DFT results

FeNi4 (I4/m) by SevenNet-0 (machine-learned potential) => volume 10.9 Å³ per atom
GeHfO3 (R3m) by r²SCAN => volume 13.9 Å³ per atom
Mg3ZnSe4 (I-42m) by HSE06 => volume 25.6 Å³ per atom
SnGeHfO6 (P312) by GGA-PBEsol => volume 11.2 Å³ per atom
AlGa2PAs2 (I-4m2) by optB88-vdW => volume 22.6 Å³ per atom
Al2PAs (P-4m2), -3% (110) biaxial strain by r²SCAN => volume 20.9 Å³ per atom
SrAg4Sb2 (R-3m) by MACE-MPA-0 (machine-learned potential) => volume 23.9 Å³ per atom; vs experimental value: volume = 23.19 Å³/atom (295 K, diffraction)
MgLaCuP2 (P3m1), -0.8% (11-20) biaxial strain by HSE06 => volume 20.5 Å³ per atom
TiCo2Pt (Cmmm) by r²SCAN (remark: doubtful) => volume 12.9 Å³ per atom
CaNiGe (P4/nmm) by PET-OMat-S (machine-learned potential) => volume 19.5 Å³ per atom
TiO2 (Pna21) by GGA-PBEsol => volume 24.1 Å³ per atom; vs experimental value: TiO2 (P42/mnm): volume = 10.39 Å³/atom (diffraction)
KMgBi (P4/nmm), under 2 GPa by PET-MAD-S 1.6 (machine-learned potential) => volume 30.9 Å³ per atom
In4Al3Sb6As (R3m) by HSE06 => volume 31.6 Å³ per atom
CdZnSeTe (I212121), at 4 GPa by Stillinger-Weber (force field) => volume 26.4 Å³ per atom
In2Al3As3P2 (R3m) by PET-OMAD-S (machine-learned potential) => volume 23.9 Å³ per atom
Mg2Ge3S3Se2 (R-3m) by optB88-vdW => volume 20.7 Å³ per atom